Computed values

GGA-PBEsol predicts that NaCl-type SnSe (-1.5% uniaxial strain along [111]) has a cell volume per atom of 26.1 Å^3/atom. As measured, unstrained SnSe (Fm-3m) has a volume of 27.27 Å³/atom (diffraction). r²SCAN gives Ba2BiNbO6 (R-3) (-2% biaxial strain in the (0001) plane) a cell volume per atom of 15.5 Å^3/atom. r²SCAN+D3(BJ)-ATM predicts that ZnHf$_{2}$N (R-3m, No. 166) (-1.2% biaxial strain in the (0001) plane) has a cell volume per atom of 15.0 Å^3/atom. HSE06+D3(BJ) predicts that TiZrHfS6 (P3m1, no. 156) (-1.5% [11-20] uniaxial strain) has a cell volume per atom of 20.0 Å^3/atom.